Within rSCAN, fcc palladium is found to have a V/N of 15 Å³/atom. In experiments on Pd (Fm-3m), the volume is 14.71 Å³/atom (diffraction).
ZnCdCl$_3$Br (space group P3m1, no. 156) was studied in PBE+D3(BJ), where its V/N equals 24 Å³/atom.
Within r²SCAN, rock-salt nickel monoxide (remark: not the ground state; doubtful) is found to have a V/N of 9 Å³/atom. In the lab, it shows a volume of 9.11 Å³/atom (diffraction).
Within PBEsol, Ca$_2$Si$_2$P$_3$Br$_3$ (space group Cm, no. 8) is found to have a V/N of 25 Å³/atom.
CaCdSn$_2$O$_6$ (space group R3, no. 146) was studied in PBEsol, where its V/N equals 13 Å³/atom.
Within PBEsol, SnZn$_3$O$_4$ (space group Cm, no. 8) is found to have a V/N of 13 Å³/atom.
Within SevenNet-0 (machine-learned potential), CrPd$_3$Co$_2$O$_6$ (space group C2/m, no. 12) is found to have a V/N of 12 Å³/atom.
W5Re2 (space group C2/m) was studied in PBEsol, where its V/N equals 15 Å³/atom.